Compound & Symmetry & System & Functional & Remark & Volume per atom [Å3/atom] & observed \\
\hline
NiAu2AgIn2 & R3m & - & GGA-PBEsol & - & 20.0 & - \\
Ge4SeS3 & Pm, no. 6 & ordering with Pm symmetry, 50% of pairs unlike & rev-vdW-DF2 & - & 24.1 & - \\
In3AlP4 & R-3m, no. 166 & under 6 GPa & GGA-PBEsol & - & 18.1 & - \\
B5PBi2Sb2 & Imm2 & - & GGA-PBEsol & - & 17.3 & - \\
KAc2OsSe6 & Fm-3m, no. 225 & - & LDA & doubtful & 25.9 & - \\
Ti3Cu2In3 & P-62m & -0.8% biaxial strain in the (0001) plane & GGA-PBEsol & - & 16.7 & - \\
ScNiO3 & Pnma, no. 62 & spin-paired calculation & GGA-PBEsol & - & 9.3 & - \\
Sc4IrCu3 & I4/mmm, no. 139 & ordering with I4/mmm symmetry, 42% of pairs unlike & GGA-PBEsol & - & 16.4 & - \\
USn & Pm-3m & - & r²SCAN & - & 26.6 & - \\
β-HgS & - & under biaxial strain of -0.75% in the (001) plane & GGA-PBEsol & - & 25.4 & unstrained HgS (F-43m): volume = 25.05 Å³/atom (diffraction) \\
Ag2SiTe3 & Imm2, no. 44 & +0.75% [100] uniaxial strain & GGA-PBEsol & - & 29.5 & - \\
Mg3BN3 & P4/mmm, no. 123 & +0.5% [001] uniaxial strain & PET-OMat-S (machine-learned potential) & - & 10.9 & unstrained Mg3BN3 (P63/mmc): volume = 12.46 Å³/atom (diffraction) \\
VRu3 & P63/mmc, no. 194 & - & r²SCAN & - & 13.5 & - \\
C2Cl16Si6 & P-1, no. 2 & under 4.5 GPa & rVV10 & - & 20.5 & - \\
Sc2HfAs3 & I4/mmm & - & GGA-PBEsol & - & 19.6 & - \\
Ta2Co & I4/mcm, no. 140 & under biaxial strain of +1% in the (110) plane & EAM (force field) & - & 15.9 & unstrained Ta2Co (I4/mcm): volume = 15.49 Å³/atom (diffraction) \\
Sr6FeCoC8 & P-1 & - & GGA-PBEsol & - & 17.5 & - \\
SrMgAg5 & I-4m2 & - & HSE & - & 21.3 & - \\
Sr2FeWSe6 & Fm-3m, no. 225 & - & GGA-PBEsol & - & 23.9 & - \\
Mo2CdC & R3m, no. 160 & - & GAM & - & 14.5 & - \\
Zr2CoNi3Ge3 & Amm2, no. 38 & under biaxial strain of +1% in the (001) plane & HSE & - & 14.2 & - \\
Mn2Pd3Ag4Au2 & C2/m, no. 12 & ferromagnetic order & HSE & - & 16.6 & - \\
Bi2YS4Cl & C2/m, no. 12 & under 0.5 GPa & r²SCAN & - & 24.5 & - \\
CuIn2Bi & R3m, no. 160 & under 6 GPa & r²SCAN & - & 22.7 & - \\